We ran PBEsol on the (100) lanthanum copper oxyselenide surface (P4/nmm) (8.0 Å thick layer) and found that its electron affinity is 2.26 eV.
When the (001) surface of perovskite MgGeO3 (Pnma) (9.9 Å film) is calculated with HSE06@PBE, the electron affinity is 4.53 eV.
We ran PBE on a (111)-oriented film of cadmium fluoride (film thickness ~10 Å) and found that its electron affinity is 5.16 eV.
We ran LDA on the (010) Hg₄S₂SeTe surface (Cm) (6.5 Å thick layer) and found that its electron affinity is 4.23 eV.
We ran r2SCAN+D3(BJ) on a 2D sheet of PbHgTe₂ (lead mercury telluride) (P3m1) (3-layer) (remark: doubtful: the k-mesh, or the interpolation on it, may be too coarse) and found that its electron affinity is 4.87 eV.
We ran HSEsol on the (11-20) surface of MgCdS₂ (magnesium cadmium sulfide) (R3m) (4.1 Å thick layer) and found that its electron affinity is 3.31 eV.
When a sheet of W2MoS3Se3 (Cm) (2 layers) is calculated with LDA (remark: doubtful), the electron affinity is 3.68 eV.
When the (11-20) Cd₃Hg₂S₃Se₂ surface (R3m) (4.3 Å thick layer) is calculated with r2SCAN+D3(BJ)-ATM, the electron affinity is 3.96 eV.
When the (10-10) wurtzite magnesium telluride surface (16.0 Å thick layer) is calculated with PBE, the electron affinity is 3.43 eV.
We ran r2SCAN+D3(BJ) on a 2D sheet of CdI2-type magnesium iodide (P-3m1) (3-layer) and found that its electron affinity is 2.49 eV.
We ran HSE06@PBE on the (100) LaSi₂NbO₈ surface (I-4m2) (6.9 Å thick layer) and found that its electron affinity is 3.92 eV.
We ran rev-vdW-DF2 on a sheet of InGa5Te6 (Cm) (2 layers) and found that its electron affinity is 4.03 eV.
When a 2D sheet of β-indium monoselenide (2-layer) is calculated with LDA, the electron affinity is 4.70 eV. Measurements on InSe (layered, R3m) find an electron affinity of 4.45 eV (few layers).
When the (110) hafnium silicate surface (F-43m) (5.8 Å thick layer) is calculated with PBEsol, the electron affinity is 4.38 eV.
We ran PBEsol on the (010) surface of Mg₂ZnO₃ (magnesium zinc oxide) (Immm) (4.2 Å thick layer) and found that its electron affinity is 2.72 eV.
When the (11-20) wurtzite aluminum arsenide surface (16.2 Å thick layer) is calculated with PBE0@PBE, the electron affinity is 3.24 eV. Experimentally, AlAs (zincblende, F-43m) has an electron affinity of 3.5 eV (298 K).